Simulation summary

PBEsol gives Pt₂Al₃(10-10) surface (space group No. 164) (7.3 Å thick layer) an E_surf of 2.1 J/m2. HSE06 gives TiGe₂O₆(0 0 1) surface (space group No. 5) (5.8 Å thick layer) a computed E_g^dir of 4.200 eV. PBE predicts that w-aluminium nitride(10-10) surface (10.8 Å thick layer) has a ⟨d_NN⟩ of 1.853 Å, a slab thickness between the outermost nuclei of 8.972 Å and a minimum distance between any two atoms of 1.779 Å. PET-MAD-S 1.6 (machine-learned potential) predicts that MnP-type palladium monogermanide (space group No. 62) has an atomic volume of 16 Å3/atom. Experiment gives it a volume of 15.75 Å³/atom (diffraction).